In$_{4}$Ga$_{4}$Se$_{6}$TeS (Amm2, #38)
functional: PBE
density of states N(E) averaged over approximately E$_{F}$ ± 0.4 eV: 0.053 states/eV per atom

titanium orthosilicate (Cmmm, #65), uniaxially strained by +4.5% along [001], zero transverse strain
functional: revPBE
ΔE vs. the undeformed cell: 28.36 meV atom⁻¹
uniaxial stress (tension positive): 20.49 GPa

alpha-pentatantalum trisilicide (I4/mcm, #140), -1% isotropic strain within the (110) plane
functional: PET-MAD-S 1.6 (machine-learned potential)
average volume per atom: 15.5 Å³/atom
observed: unstrained Ta5Si3 (I4/mcm): volume 15.76 Å³/atom (diffraction)

SnSiGe$_{2}$ (I$\bar{4}$2d, #122), -3% isotropic strain within the (001) plane
functional: PBEsol
remark: doubtful: the gap is so narrow that the bands may be inverted
conduction-band effective mass: 0.25 m₀